DFT results

Compound & Space group & System & Method & Remark & Result & expt. \\
\hline
RbLi2AcF6 & No. 123 & - & PBEsol & - & ε$_{inf}$ 2.60; lowest zone-center optical phonon frequency 40 1/cm; maximum zone-center phonon frequency with LO-TO splitting 538 1/cm; average frequency ω$_{avg}$ of the polar lattice vibrations 43 1/cm & - \\
LiNbO3-type ZnGeO3 & R3c & - & r2SCAN & - & highest-to-lowest directional ratio of lattice thermal conductivity κ$_{l}$ at 300 K obtained by solving the BTE with r2SCAN force constants 1.06; lattice thermal conductivity along the least conductive direction at 300 K (BTE, r2SCAN) 10.24 W/m·K; average phonon broadening relative to mode frequency at 300 K from the BTE with the r2SCAN functional 2.2 %; maximum directional lattice thermal conductivity at 300 K from the Boltzmann transport equation with r2SCAN 10.90 W/m·K; MFP below which phonons contribute 50% of κ$_{lat}$ at 300 K (r²SCAN, BTE) 60.3 nm; isotropic average of the lattice thermal conductivity tensor at 300 K without isotopic disorder (phonon Boltzmann equation, r2SCAN meta-GGA) 10.65 W/m·K & - \\
SeS2 & R-3m & - & r2SCAN & - & electron DOS mass 0.19 m0; effective electron mass m$_{n}$* in the direction of lowest mass 0.13 m0; heaviest principal electron mass 0.49 m0; energy separation to the next conduction band at the CBM 0.75 eV; DOS effective mass m$_{d}$* for holes 6.94 m0; hole effective mass in the lightest direction 0.51 m0 & - \\
rhombohedral Pb$_{2}$BiF$_{4}$ & R3m, rhombohedral & - & r²SCAN+rVV10 & - & E$_{f}$ -2.17 eV atom⁻¹ & - \\
PbV2O6 & P-3 & - & r2SCAN & - & m$_{h}$* along the heaviest direction 1.41 m0; splitting between the top two valence bands at the VBM 1.27 eV; minimum interband spacing to the next-higher band over near-edge electron states 0.16 eV; smallest separation ΔE$_{min}$ to the next band for near-edge hole states 1.16 eV; n-type Fermi surface complexity factor N$_{v}$*K* 4.3 & - \\
monoclinic Sr$_{2}$BiNbO$_{6}$ & Pc, monoclinic & - & r²SCAN, an upper bound & - & polar well depth 0.9 meV per atom; ferroelectric switching barrier 0.9 meV per atom & - \\
rhombohedral Cu$_{3}$NbSe$_{3}$S & R3m, rhombohedral & - & HSE06 & - & calculated energy gap 2.23 eV & - \\
monoclinic Fr$_{3}$BP$_{2}$ & P2$_{1}$/c, monoclinic & - & r²SCAN+rVV10 & - & volume 39.7 Å3/atom & - \\
NiAs-type PtSb & - & - & PBEsol & - & magnetic moment 0.00 μ_B/atom & - \\
rhombohedral Pb$_{2}$HoBiO$_{6}$ & R3, rhombohedral & - & r2SCAN & - & ρ 9.54 g/cm³; energy relative to competing phases 53 meV per atom & - \\
MgSnP2 & P-4m2 & - & r2SCAN & without LO-TO splitting & maximum zone-center phonon frequency (no LO-TO splitting) 358 1/cm & - \\
delta-aluminum oxyhydroxide & Pmn2$_{1}$, orthorhombic & - & r²SCAN+rVV10 & - & polar well depth 9.7 meV per atom; ferroelectric switching barrier 9.7 meV per atom & - \\
orthorhombic AuGaO$_{3}$ & Pmma, orthorhombic & - & r²SCAN+rVV10 & without LO-TO splitting & maximum zone-center phonon frequency (no LO-TO splitting) 822 1/cm & - \\
monoclinic molybdenum dibromide dioxide & Cc, monoclinic & - & HSE06 & - & calculated direct band gap 2.14 eV & - \\
orthorhombic bismuth metasilicate & Cmc2$_{1}$, orthorhombic & - & r2SCAN & - & m$_{h}$* along the heaviest direction 5.30 m0; splitting between the top two valence bands at the VBM 0.57 eV; minimum interband spacing to the next-higher band over near-edge electron states 0.92 eV; smallest separation ΔE$_{min}$ to the next band for near-edge hole states 0.44 eV & - \\
Zn4Se2I3Br & C2 & - & HSE06+D3 & - & volume 28.7 Å3/atom & - \\
D022 niobium trialuminide & I4/mmm, tetragonal & - & r2SCAN & - & E$_{f}$ -0.48 eV atom⁻¹ & - \\
La2Zn5Pb & Cmcm & - & r2SCAN & - & magnetic moment 0.00 μ_B/atom & - \\
tetragonal Na$_{2}$BaSbH & P4/mmm, tetragonal & - & r²SCAN+rVV10 & - & magnetic moment 0.00 μ_B/atom & - \\
hexagonal lithium phosphide & P6/mmm, hexagonal & element: Li & r²SCAN, with a core hole & - & mean E$_{B}$(Li 1s) with the core hole included 54.69 eV; largest Li 1s core-level shift between any two sites 0.45 eV & - \\
Li2Cd2In & R3m & - & PBEsol & - & shear modulus 19 GPa; E 50 GPa & - \\
pyrochlore yttrium dititanate & Fd$\bar{3}$m, cubic & - & an independent-particle absorption spectrum (r²SCAN, shifted to HSE06's gap) & - & Δn(589 nm) 0.000; optical constant n at 589 nm 2.25; calculated absorption onset offset E$_{onset}$ − E$_{g}$ 0.03 eV & refractive index = 2.34 (quoted bulk value) \\
cubic CsTl$_{3}$I$_{4}$ & Pm$\bar{3}$m, cubic & - & G0W0 with spin-orbit coupling & - & calculated energy gap 3.38 eV & - \\
α-PdCl2 & Pnnm & - & r²SCAN+rVV10 & - & volume 23.9 Å3/atom & volume = 23.33 Å³/atom (diffraction) \\
monoclinic lithium orthoantimonate & C2/m, monoclinic & - & r2SCAN & - & calculated direct band gap 3.53 eV & - \\
hexagonal sodium peroxide & P$\bar{6}$2m, hexagonal & - & r2SCAN & - & ε$_{s}$ 5.3 & - \\
orthorhombic CsNaPdP$_{2}$ & Cmcm, orthorhombic & - & HSE06 with spin-orbit coupling & - & difference between the direct and fundamental band gaps (HSE06+SOC) 0.13 eV; HSE06 band gap reduction due to spin-orbit coupling 0.00 eV & - \\
YCoGa5 & P4/mmm & - & r2SCAN & - & spin polarization of the current (negative for minority spin) 0.0 %; lowest plasma frequency ω$_{p}$ along any direction 3.65 eV; ħω_p (largest principal component) 5.27 eV; ρ$_{0λ}$ 16.7 10⁻¹⁶ Ω m²; lowest principal value of the ρλ tensor 14.0 10⁻¹⁶ Ω m²; highest ρλ among the transport axes 27.6 10⁻¹⁶ Ω m² & - \\
monoclinic GePN$_{3}$ & Cc, monoclinic & - & r2SCAN & - & E$_{f}$ -0.27 eV atom⁻¹ & - \\
AgScS2 & Fd-3m & - & r²SCAN+rVV10 & - & ρ 4.71 g/cm³; energy relative to competing phases 30 meV per atom; cohesive energy per atom 4.79 eV atom⁻¹ & - \\
LaCrF6 & R-3 & - & harmonic phonons (r²SCAN+U, with PBEsol+U's Born charges) & - & minimum Γ-point optical phonon frequency using r2SCAN with a Hubbard U correction (imaginary modes negative) 104 1/cm; highest zone-centre mode frequency from r²SCAN+U, neglecting LO–TO splitting 580 1/cm; lowest phonon frequency at cell-doubling wave vectors (r2SCAN+U, negative if imaginary) 73 1/cm; largest imaginary phonon frequency (r2SCAN+U, reported as negative, 0 if none) 0 1/cm; highest r2SCAN+U phonon frequency 634 1/cm; r²SCAN+U mean phonon frequency ⟨ω⟩ 292 1/cm & - \\
orthorhombic LiNdTi$_{2}$O$_{6}$ & Pbcm, orthorhombic & - & HSE06 & 4f levels left out & calculated direct band gap 4.25 eV & - \\